DFT results

Compound	Symmetry	Case	experimental value	Theory	Remark	Result
Pb7La3	Cmmm	-	-	PET-OMat-S (machine-learned potential)	-	lowest zone-center optical phonon frequency (negative if imaginary) 30.60 1/cm
Cs3ReO4	I-42m	-	-	HSE	-	electron band mass 0.89 m0
Mn3Si (trimanganese silicide)	Pm-3n	-	Mn3Si (Fm-3m): formation enthalpy = -136.8 kJ/mol	rev-vdW-DF2	-	formation energy per atom -0.28 eV atom⁻¹
ordered K2LiAl0.5Ga0.5P2	I222	at p = 4 GPa	-	HSE	-	calculated E_g 2.66 eV
HfCo2Ga	Fm-3m	-	saturation moment per atom = 0.15 μB	SCAN+rVV10	-	net spin moment 0.26 Bohr magnetons per atom
NiSiP2	P-4m2	ε_biax = +1% in the (001) plane	-	r²SCAN	-	lattice strain Δd/d_0 of the (001) planes -1.059 %
SiC (silicon carbide)	P3m1	-	SiC (mixed 4H and 6H, P63mc): density = 3.21 g/cm³ (ceramic, sintered with 1.5 wt% C added, about 0.6 wt% O in powder)	r²SCAN	-	ρ 3.222 g/cm³; mean nearest-neighbour distance 1.885 angstrom; cell parameter a 3.078 angstrom; unit-cell parameter c 12.59 angstrom; minimum Si–neighbor distance d_min 1.884 angstrom
SiI3 (hexaiododisilane)	R-3	-	volume = 40.90 Å³/atom (173 K, diffraction)	DFT-LDA	-	V/N 36.6 A^3/atom
LuTaSe4	P2/c	at 0.5 GPa	-	r²SCAN	-	V/N 24.4 A^3/atom
Bi2RuKO6	R3	-	-	r²SCAN	doubtful: it includes the strain energy of another functional's geometry	formation energy per atom -1.29 eV atom⁻¹
LiH4PCO3	P21/c	uniaxial ε_[010] = +2.4%, ε_⊥ = 0	-	r2SCAN+D3(BJ)	-	electron band mass 0.62 m0
Sr2ZrTaO6	I4/m	-	-	SevenNet-0 (machine-learned potential)	-	lowest zone-center optical phonon frequency (negative if imaginary) -38.64 1/cm
PdHf2Si2	C2/m	-	-	DFT-LDA	doubtful: it includes the strain energy of another functional's geometry	formation energy per atom -0.93 eV atom⁻¹
Pt4RhCuTi6	Pmmm	-	-	PET-OMAD-S (machine-learned potential)	-	V/N 14.7 A^3/atom
Ni6FeCo2	C2/m	-	-	MS-B86bl	-	density of states within about 0.2 eV of the Fermi energy 0.808 states/eV per atom; spin polarisation in the vicinity of the Fermi level -64.05 %; maximum site-projected spin moment 2.890 Bohr magnetons
HfPbRb2Se4	P-1	P-1-ordered	-	GGA-PBEsol	-	formation energy per atom -1.14 eV atom⁻¹
Ti2WZr2C5	R-3m	R-3m ordering, 0% unlike pairs	-	PET-MAD-S 1.6 (machine-learned potential)	-	V/N 11.3 A^3/atom
CoNiPt2	Pmm2	-	-	EAM (force field)	-	V/N 12.7 A^3/atom
Cs2NiTeO6	P-3m1	-	-	PBEsol+DMFT	-	maximum dynamically screened moment of a d shell in the paramagnetic state 0.031 Bohr magnetons; maximum instantaneous local moment of a d shell 1.180 Bohr magnetons
Pt3CoY2Si4	P-4m2	-	-	r2SCAN+rVV10	-	V/N 16.5 A^3/atom
Ba5CuZn4	P4/mmm	-	-	PET-MAD-S 1.6 (machine-learned potential)	without LO-TO splitting	ω_max(Γ) 104 1/cm
C9H5N	P-1	-	-	r2SCAN+D3(BJ)	-	directional harmonic mean hole mass ⟨1/m_h*⟩⁻¹ 3.131 m0
PbCdLi2O4	P2/m	-	-	WC	-	V/N 11.7 A^3/atom
CuNiRh4	P3m1	-	-	GGA-PBEsol	-	formation energy per atom 0.08 eV atom⁻¹